Computed values

When the (100) surface of MnGaSn in P4/nmm (film thickness 4.0 Å) is calculated with LDA, the net magnetization is 0.94 μB/atom.
We ran PBEsol on the (100) surface of LiNiO2 in C2/m (4.7 Å film) and found that its net magnetization is 0.25 μB/atom.
When the (100) surface of NiPt in C2/m (film thickness 13.1 Å) is calculated with PBE, the net magnetization is 0.57 μB/atom.
When FeMn in Pm-3m is calculated with MS2, the net magnetization is 3.01 μB/atom.
When the (100) surface of FeCoN in Pmn2_1 (film thickness 4.2 Å) is calculated with PBE, the net magnetization is 0.96 μB/atom.
We ran PBE on Tl2FeGeTe4 in I-42m and found that its net magnetization is 0.50 μB/atom.
When the (110) surface of L21 MnNi2Si (film thickness 4.0 Å) is calculated with PBE, the net magnetization is 1.14 μB/atom.
When the (001) surface of vanadium dioxide(R) (film thickness 7.0 Å) is calculated with HSE06 (remark: doubtful), the net magnetization is 0.20 μB/atom.
When Li2CrO3 in Cc is calculated with r2SCAN, the net magnetization is 0.33 μB/atom.
When Li6VBr8 in Fm-3m is calculated with rSCAN, the net magnetization is 0.20 μB/atom.
When the (111) surface of face-centered cubic nickel (film thickness 10.0 Å) is calculated with PBEsol, the net magnetization is 0.63 μB/atom.
We ran r2SCAN on the (110) surface of Fe2Ni in Cmme (film thickness 3.5 Å) and found that its net magnetization is 2.22 μB/atom.
Experiment gives CrCl3 (rhombohedral low-temperature phase, R-3) a saturation moment per atom of 0.75 μB (in a saturating field, 2 K, magnetization). When monoclinic chromium(III) chloride is calculated with LDA, the net magnetization is 0.75 μB/atom.
When the (110) surface of tetrataenite (FeNi) (film thickness 7.0 Å) is calculated with r2SCAN, the net magnetization is 1.82 μB/atom.
When the (110) surface of Heusler VMn2Al in Fm-3m (film thickness 6.1 Å) is calculated with PBEsol (remark: doubtful), the net magnetization is 0.79 μB/atom.
When the (110) surface of TiWNi2 in P4/mmm (film thickness 3.7 Å) is calculated with r2SCAN+rVV10, the net magnetization is 0.00 μB/atom.
When the (110) surface of Ag2CoSn in F-43m (film thickness 6.7 Å) is calculated with PBEsol, the net magnetization is 0.26 μB/atom.
When a (111) slab of copper (thickness ≈ 10 Å, Ni substituted for the outermost Cu) is calculated with PBEsol, the net magnetization is 0.15 μB/atom.
We ran r2SCAN on a 2D form of H2CrO2 in Cmc2_1 (2L) (remark: not the ground state) and found that its net magnetization is 0.80 μB/atom.
We ran PBEsol on a (110) slab of PdNi (~9 Å thick ({100} of the parent cubic lattice), outermost Pd replaced by Ru) and found that its net magnetization is 0.81 μB/atom.
When Co (P63/mmc) is measured, the saturation moment per atom is 1.72 μB (single crystal, Magnetization curves down to 2.4 K). When hcp cobalt is calculated with LDA (VWN), the net magnetization is 1.55 μB/atom.
We ran LDA+U on the (100) surface of Cu2CoO3 in Pmmn (3.8 Å film) (remark: not the ground state) and found that its net magnetization is 0.50 μB/atom.
We ran PBEsol on PtNi4 in C2/m and found that its net magnetization is 0.58 μB/atom.
We ran LDA on the (110) surface of CoCuAl2 in P4/mmm (film thickness 10.1 Å) and found that its net magnetization is 0.00 μB/atom.